Computed values

We ran hybrid DFT (HSE06) on SmAlO₃ perovskite (remark: 4f levels left out) and found that its calculated bandgap energy is 6.4 eV. Experimentally, Ca(OH)2 (P-3m1) has a highest zone-centre phonon of 3620 cm⁻¹ (Raman spectroscopy). We ran BLYP on portlandite (Ca(OH)₂) (remark: without LO-TO splitting) and found that its highest Γ-point phonon frequency is 3694 cm^-1. When hexagonal LuCo₃B₂ (P6/mmm) is calculated with vdW-DF3-opt2, the net spin moment is 0.0 μB per atom. In experiments on K3Ta2AsS11 (Cc), the optical gap is 2.21 eV (powder, electronic absorption spectroscopy). We ran HISS on monoclinic K₃Ta₂AsS₁₁ (Cc) (at the r2SCAN geometry) and found that its calculated minimum vertical gap between the valence and conduction bands is 3.26 eV. As measured, CuFe2S3 (Pnma) has a = 6.23, b = 11.12, c = 6.46 Å (diffraction, on the paper's own axes). When cubanite (CuFe₂S₃) (Pnma) is calculated with DFT (r2SCAN), the lattice constant a is 6.224 Å, the lattice parameter b is 11.027 Å and the cell parameter along the c axis is 6.426 Å. Experimentally, Cr2O3 (R-3c) has a volume of 9.66 Å³/atom (diffraction). We ran DFT-LDA on rhombohedral Cr₂O₃ (R-3c) and found that its volume per atom is 9 Å³/atom. When BiCuOSe (P4/nmm) is measured, the bulk modulus is 83 GPa (powder, synchrotron XRD in diamond anvil cell). When tetragonal BiCuOSe (P4/nmm) is calculated with RPBE, the B0 is 67 GPa. We ran HSE06+D3 on gadolinium gallium garnet (Gd₃Ga₅O₁₂) (remark: in its own antiferromagnetic order) and found that its net spin moment is 0.0 μB per atom. When LiCu3TiS4 (P-43m) is measured, a = 5.506 Å (single crystal, 293 K, single-crystal X-ray diffraction). We ran DFT (r2SCAN) on LiCu3TiS4 (P-43m) and found that its lattice constant a is 5.482 Å. When orthorhombic CaGa₂O₄ (Pna2₁) is calculated with PBE0, the calculated bandgap energy is 5.6 eV. We ran optB86b-vdW on orthorhombic ZnGeN₂ and found that its formation enthalpy is -0.3 eV atom⁻¹. We ran r²SCAN+rVV10 on beta-Ti₃Au (Pm-3n) and found that its formation enthalpy is -0.4 eV atom⁻¹. When NH₄Cl phase III is calculated with rVV10, the isotropic modulus of rigidity is 15.0 GPa, the aggregate Young's modulus is 38.5 GPa, the isotropic transverse contraction ratio is 0.279, the second-order elastic constant C11 is 49.4 GPa, the second-order elastic constant C12 is 18.7 GPa and the second-order elastic constant C13 is 18.7 GPa. As measured, Ni (Fm-3m) has a saturation moment per atom of 0.6 μB (fcc). We ran rVV10 on Ni and found that its net spin moment is 0.6 μB per atom. In the lab, GaTe (C2/m) shows a Debye temperature of 158 K (monoclinic). We ran DFT (PBE) on monoclinic GaTe (C2/m) and found that its longitudinal sound speed cl is 1.92 km/s, its shear sound velocity is 1.14 km/s and its θ_Debye is 76.0 K. We ran hybrid DFT (HSE06) on monoclinic KInS₂ (C2/c) and found that its lattice constant a is 11.124 Å, its lattice parameter b is 11.125 Å, its cell parameter along the c axis is 15.113 Å and its β angle is 100.69 degrees. In experiments on CuAlS2 (I-42d), the band gap is 3.49 eV (chalcopyrite, direct). When chalcopyrite CuAlS₂ is calculated with B3LYP, the calculated minimum vertical gap between the valence and conduction bands is 3.36 eV. Measurements on Cs2Ag2TiS4 (P42/mcm) find a = 6.024, c = 13.566 Å (153 K, X-ray diffraction). When tetragonal Cs₂Ag₂TiS₄ (P4₂/mcm) is calculated with revPBE, the lattice constant a is 6.212 Å and the cell parameter along the c axis is 14.357 Å. Experimentally, ZrO2 (Fm-3m) has a zone-centre TO phonon of 354 cm⁻¹ (fluorite). When cubic ZrO2 (Fm-3m) is calculated with revPBE+D3, the zone-center TO phonon frequency is 240 cm^-1. Experiment gives Mn3B4 (Immm) a = 2.96, b = 3.032, c = 12.86 Å (diffraction, on the paper's own axes). When orthorhombic Mn₃B₄ (Immm) is calculated with vdW-DF2, the lattice constant a is 2.977 Å, the lattice parameter b is 3.064 Å and the cell parameter along the c axis is 12.763 Å. In experiments on GdMnO3 (Pnma), the volume is 11.59 Å³/atom (diffraction). When GdMnO3 (Pnma) is calculated with vdW-DF2, the volume per atom is 13 Å³/atom. We ran DFT (PBE) on monoclinic BaGa₄Se₇ (Pc) and found that its formation enthalpy is -0.9 eV atom⁻¹. We ran r²SCAN+D3 on CsDyCdSe3 (Cmcm) and found that its formation enthalpy is -1.6 eV atom⁻¹. When orthorhombic Bi₂ZnB₂O₇ (Pba2) is calculated with DFT (PBEsol), the calculated minimum vertical gap between the valence and conduction bands is 2.60 eV.